1. Al2PSb in P-4m2: r2SCAN meta-GGA computed largest gap near EF 0.959 eV, computed electronic gap between occupied and empty levels 0.959 eV
2. kotulskite (palladium monotelluride), (11-20) face, t_film = 8.4 Å: DFT (PBE) N(E) within ~0.2 eV of EF 0.533 states/eV per atom
3. ZnTe in I-4m2, neutral H interstitial, under +1.6% of biaxial strain in the (001) plane, 32-atom cell: PBEsol+D3 computed largest gap near EF 0.695 eV, computed electronic gap between occupied and empty levels 0.308 eV; vs lab value: undoped ZnTe (F-43m): band gap 2.26 eV
4. CsMn2P2(101) surface in I4/mmm, t_film = 10.9 Å: PET-OMat-S (machine-learned potential) surface formation energy 0.75 J m⁻²